When AgCuSb (#216) is calculated with HSE06, the calculated band gap is 0.00 eV.
We ran r2SCAN on InGaAl2Sb2As2 (Cm, #8) (+3.6% [010] uniaxial strain, lateral dimensions fixed) and found that its energy relative to the unstrained cell is 11.27 meV/atom and its uniaxial stress, positive in tension is 3.557 GPa.
We ran PET-OMat-S (machine-learned potential) on RbNaZn2Sb2 (P-3m1) and found that its volume is 30.7 Å³ per atom.
We ran revTPSS on potassium lanthanum sulfide (#166) and found that its volume is 29.2 Å³ per atom. Measurements on it find a volume of 28.79 Å³/atom (300 K, diffraction).
We ran r²SCAN+D4 on Al$_3$NP$_2$ (#186) and found that its calculated band gap is 0.62 eV.
We ran HSE06 on HfZn2Ge (P4/mmm) (remark: without LO-TO splitting) and found that its highest zone-center phonon frequency is 212 cm⁻¹.
When K$_4$TeSe (#123) (on the lattice of Rb4TeSe) is calculated with r2SCAN, the lowest optical phonon at the zone centre (negative if imaginary) is 52.12 cm⁻¹.
When SrPd (#166) (on the lattice of SrCu) is calculated with HSE06, the lowest optical phonon at the zone centre (negative if imaginary) is 72.22 cm⁻¹.